Ni4MgGe (space group P-6m2), at 10 GPa by GGA-PBEsol → calculated E_g 0.00 eV
hexagonal lanthana (space group P-3m1) by GW (G₀W₀@PBE) → calculated E_g 5.19 eV; vs experiment: band gap 5.4 eV (single crystal, optical absorption edge)
InVLu (space group Fmm2) by SCAN → calculated E_g 0.00 eV
SnHfSeS3, two-dimensional (2D) nanosheet, uniaxial strain of +1.6% in the sheet plane, transverse to the shortest primitive vector, no Poisson relaxation by HSE06 hybrid DFT → calculated E_g 0.93 eV
ordered In0.25Ga0.25Al0.5P (space group R3m), [0001] axis strained uniaxially by +1.5% by DFT-LDA → calculated E_g 1.02 eV
SnPb4S3Se2 (space group I4mm), [100] axis strained uniaxially by -0.5% by r2SCAN meta-GGA → calculated E_g 0.16 eV
Ga2Co3Fe3C (space group P4mm), under biaxial strain of -1% in the (001) plane by GGA-PBEsol → calculated E_g 0.00 eV
RuWO4 (space group P-421m) by GGA-PBE (remark: doubtful: the gap is so narrow that the bands may be crossed or inverted) → calculated E_g 0.11 eV
Al2O3 (space group R-3) by revPBE → calculated E_g 5.75 eV; vs experiment: Al2O3 (α, corundum, R-3c): band gap 8.75 eV
InVSe4 (space group P21/c), no spin by GGA-PBE → calculated E_g 0.00 eV
1T-hafnium disulfide (space group P-3m1) by PBE+D3(BJ) → calculated E_g 0.86 eV; vs experiment: band gap 2.01 eV (CdI2-type layered hexagonal, single crystal, 300 K, optical absorption)
TiO2 (space group Pnma), +2% biaxial strain in the (010) plane, other dimensions held by revTPSS → calculated E_g 2.80 eV; vs experiment: unstrained TiO2 (tetragonal): band gap 3.1 eV